crystal, space group, case, expt., method, result
MgV₃O₆, "P1, #1", -, -, r2SCAN+U, computed smallest valence-to-conduction band separation at the same k-point 0.50 eV
ordered K₀.₅Na₀.₅Si₄, "P2/m, #10", compare: elements, -, LDA, V_LDA 23.08 Å^3/atom; E_form calculated within the LDA 0.017 eV/atom
Ba₂B₅O₉Cl, "C2, #5", -, "Ba2B5O9Cl (Pnn2): volume = 13.24 Å³/atom (293 K, diffraction)", r²SCAN, volume 12.9 Å^3/atom
CeTcSi₂, "Cmcm, #63", -, -, GGA-PBE, volume 18.6 Å^3/atom